{"formula": "orthorhombic Y3Au3Ag3Al2Ga", "sg": "Imm2", "xc": "r2SCAN meta-GGA", "volume per atom [Å3/atom]": 19.6}
{"formula": "zinc-blende InP", "sg": "F-43m", "xc": "r2SCAN meta-GGA", "volume per atom [Å3/atom]": 25.7, "expt.": "volume = 25.41 Å³/atom (diffraction)"}
{"formula": "Ag2ZrCl6", "sg": "R-3", "case": "+2% biaxial strain in the (0001) plane", "xc": "HSE06+D3(BJ)", "volume per atom [Å3/atom]": 24.5}
{"formula": "orthorhombic YPd intermetallic", "sg": "Cmcm", "case": "-2.4% uniaxial strain along [010]", "xc": "r2SCAN meta-GGA", "volume per atom [Å3/atom]": 22.2}
{"formula": "In2Ga2N3As", "sg": "P3m1", "xc": "DFT-LDA", "volume per atom [Å3/atom]": 15.7}
{"formula": "PbCd2SeS2", "sg": "Cm", "xc": "DFT (PBEsol)", "volume per atom [Å3/atom]": 28.6}
{"formula": "tetragonal Y2AsO2", "sg": "I4/mmm", "xc": "r2SCAN meta-GGA", "volume per atom [Å3/atom]": 18.2}
{"formula": "Ba2AlAu", "sg": "Amm2", "xc": "r²SCAN+SOC", "volume per atom [Å3/atom]": 35.3}
{"formula": "tetragonal V2Ni4Al3Ga3 intermetallic", "sg": "I4/mmm", "xc": "rVV10", "volume per atom [Å3/atom]": 13.0}
{"formula": "Na3AgTe", "sg": "P63/m", "xc": "SevenNet-l3i5 (machine-learned potential)", "volume per atom [Å3/atom]": 30.1}
{"formula": "YRhPtPd", "sg": "Pmmm", "xc": "r²SCAN+SOC", "volume per atom [Å3/atom]": 16.8}
{"formula": "tetragonal HfSnO4 (hafnium tin oxide)", "sg": "I4_1/amd", "xc": "r²SCAN+D3(BJ)-ATM", "volume per atom [Å3/atom]": 12.9}